Within r2SCAN, trigonal AgAu(0001) surface [P-3m1, No. 164] (9.5 Å thick film) (remark: doubtful) is found to have a vacuum work function of 5.0 eV.

Within PBEsol, Zr3O [P6322] is found to have a V/N of 17 Å3/atom. In experiments on Zr3O (R-3c), the volume is 17.83 Å³/atom (diffraction).

Mn substituting for Si in NiSi2 [Fm-3m] (1 in 16) was studied in HSE06, where its substitution energy equals -0.4 eV.

PbBiVO5 [P-1] was studied in HSE06, where its lattice parameter along the a axis equals 6.124 angstrom, its cell length b equals 7.186 angstrom and its unit cell dimension c equals 7.204 angstrom. Experiment gives it a = 5.609, b = 7.111, c = 7.298 Å (298 K, X-ray and neutron diffraction, on the paper's own axes).

Within PET-OMAD-S (machine-learned potential), a neutral Mg vacancy (site 2 of 5) in Mg14AgIn [P4/mmm] (32-atom cell, from the pure elements) is found to have a defect formation energy of 0.8 eV.

Within PBEsol, the (100) surface of TaWMo [Fmm2] (4.8 Å film) is found to have a vacuum work function of 4.1 eV.

monoclinic Sn2TiS2Te4 [C2/m, No. 12] was studied in r2SCAN+D3(BJ), where its V/N equals 28 Å3/atom.

Within r2SCAN, monoclinic Sc4SiTe3 [P2/c, No. 13] is found to have a lattice parameter along the a axis of 7.137 angstrom, a cell length b of 8.228 angstrom and a unit cell dimension c of 7.046 angstrom.